Computed values

LDA run on TaSbSe₅ [I4mm, #107] finished: average volume per atom = 43.6 Å³/atom
GGA-PBEsol run on Cu₂In₃ [C2/m, #12], at a pressure of 2.5 GPa finished: average volume per atom = 18.3 Å³/atom
rVV10 run on TaReMoP₃ [Amm2, #38] finished: average volume per atom = 15.3 Å³/atom
PET-OMat-S (machine-learned potential) run on Ta [Fm3̄m, #225] finished: average volume per atom = 18.9 Å³/atom [measured: Ta (P-421m): volume = 18.41 Å³/atom (diffraction)]
PBE+D3(BJ)+U run on orthorhombic ZnSiN₂, biaxial ε∥ = -0.5%, (001) plane finished: average volume per atom = 9.9 Å³/atom
GGA-PBEsol run on ordered Zr₀.₅Ti₀.₅O₂ [P2/c, #13], biaxial ε∥ = +1%, (010) plane finished: average volume per atom = 12.9 Å³/atom
GGA-PBEsol run on ordered BaZr₀.₅Ti₀.₅O₃ [P4/mmm, #123] finished: average volume per atom = 13.5 Å³/atom
GGA-PBE run on HgPbSTe [R3m, #160], at a pressure of 2 GPa finished: average volume per atom = 33.6 Å³/atom
r²SCAN+rVV10 run on TiS₂ [P3̄m1, #164], biaxial ε∥ = -1.5%, (0001) plane finished: average volume per atom = 18.8 Å³/atom [measured: unstrained TiS2 (P-3m1): volume = 19.14 Å³/atom (diffraction)]
GFN1-xTB (tight binding) run on fluorite-type CoSi₂, biaxial ε∥ = -1.5%, (111) plane finished: average volume per atom = 13.5 Å³/atom [measured: unstrained CoSi2 (Fm-3m): volume = 12.87 Å³/atom (diffraction)]
GGA-PBEsol run on LaYAl₂O₆ [P4/mmm, #123] finished: average volume per atom = 10.3 Å³/atom
PET-MAD-S 1.6 (machine-learned potential) run on FeSi-type RuGe, under uniaxial strain of -1% in the [110] direction finished: average volume per atom = 14.4 Å³/atom
r²SCAN run on Cd3ZnTe4 [Pm] finished: average volume per atom = 33.5 Å³/atom
GGA-PBE run on GaAlNAs [R3m, #160], under uniaxial strain of -1% in the [0001] direction finished: average volume per atom = 16.5 Å³/atom
PBE+D3 run on wurtzite MgO [P63mc] finished: average volume per atom = 12.3 Å³/atom [measured: MgO (Fm-3m): volume = 9.34 Å³/atom (diffraction)]
rVV10 run on YPbAsI₂ [P6̄m2, #187] finished: average volume per atom = 44.7 Å³/atom
PET-OMAD-S (machine-learned potential) run on high-temperature clinoenstatite (MgSiO3) [C2/c], +2% uniaxial strain along [010] finished: average volume per atom = 11.0 Å³/atom [measured: unstrained MgSiO3 (Pbca): volume = 10.42 Å³/atom (diffraction)]
GFN1-xTB (tight binding) run on ordered Sn₀.₅Ge₀.₅ [P3m1, #156], biaxial ε∥ = -2%, (0001) plane finished: average volume per atom = 27.9 Å³/atom
PET-MAD-S 1.6 (machine-learned potential) run on ordered PbSi₁.₅Ge₂.₅ [R3m, #160] finished: average volume per atom = 25.4 Å³/atom
MACE-MPA-0 (machine-learned potential) run on VNbO₄ [P4̄m2, #115], at a pressure of 4 GPa finished: average volume per atom = 10.1 Å³/atom
GGA-PBE run on Ge₂Sn [P3m1, #156] finished: average volume per atom = 27.9 Å³/atom
PET-MAD-S 1.6 (machine-learned potential) run on Zn₄Ta₂O₉ [P3̄c1, #165], biaxial ε∥ = -1.5%, (0001) plane finished: average volume per atom = 10.7 Å³/atom
GGA-PBEsol run on V₂O₅ [I4/mmm, #139] finished: average volume per atom = 15.3 Å³/atom [measured: V2O5 (Pmmn): volume = 12.80 Å³/atom (292 K, diffraction)]
GGA-PBEsol run on B₁₂GeC₂ [Cm, #8] finished: average volume per atom = 8.0 Å³/atom
rev-vdW-DF2 run on InSn [Cmme, #67] finished: average volume per atom = 28.7 Å³/atom
AM05 run on TaSiC2 [R3m] finished: average volume per atom = 12.1 Å³/atom
GGA-PBE run on HfNbGe2Si2 [C2], -0.5% uniaxial strain along [010] finished: average volume per atom = 16.2 Å³/atom
SevenNet-0 (machine-learned potential) run on TaWCr₂P₄ [Amm2, #38], at a pressure of 3 GPa (remark: doubtful: it relaxed to a cell whose proportions differ from the given one's by over 8%) finished: average volume per atom = 13.5 Å³/atom
PBEsol+D3(BJ) run on ordered Sn₀.₅Ge₀.₅O₂ [Cmmm, #65], biaxial ε∥ = +2%, (001) plane finished: average volume per atom = 11.2 Å³/atom
r²SCAN+rVV10 run on simple cubic Sb, at a pressure of 0.5 GPa finished: average volume per atom = 28.8 Å³/atom [measured: Sb (Pm-3m) at ambient pressure: volume = 31.55 Å³/atom (diffraction)]
LDA run on ordered AlIn₀.₅Ga₀.₅O₃ [P3̄m1, #164], under uniaxial strain of +2.25% in the [0001] direction finished: average volume per atom = 10.1 Å³/atom
vdW-DF-cx run on ZrSiO₄ [Cmmm, #65] finished: average volume per atom = 10.4 Å³/atom [measured: ZrSiO4 (I41/amd): volume = 10.94 Å³/atom (diffraction)]